GGA-PBEsol gives Mo5Ge3 (space group I4/mcm) (+1.5% uniaxial strain along [001], other dimensions held) a calculated band gap of 0.0 eV. Measurements on unstrained Mo5Ge3 (I4/mcm) find a band gap of 0 eV (metallic, no gap). HSE gives kesterite Cu2ZnSnSe4 (space group I-4) (+1.5% shear strain between [100] and [001]) a calculated band gap of 0.8 eV. When unstrained Cu2ZnSnSe4 (tetragonal (kesterite or stannite), I-4) is measured, the band gap is 0.95 eV (300 K, spectroscopic ellipsometry). revTPSS gives IrNi (space group Pm-3m) a calculated band gap of 0.0 eV. HSE predicts that a two-dimensional crystal of ZrO2 has a calculated band gap of 6.1 eV.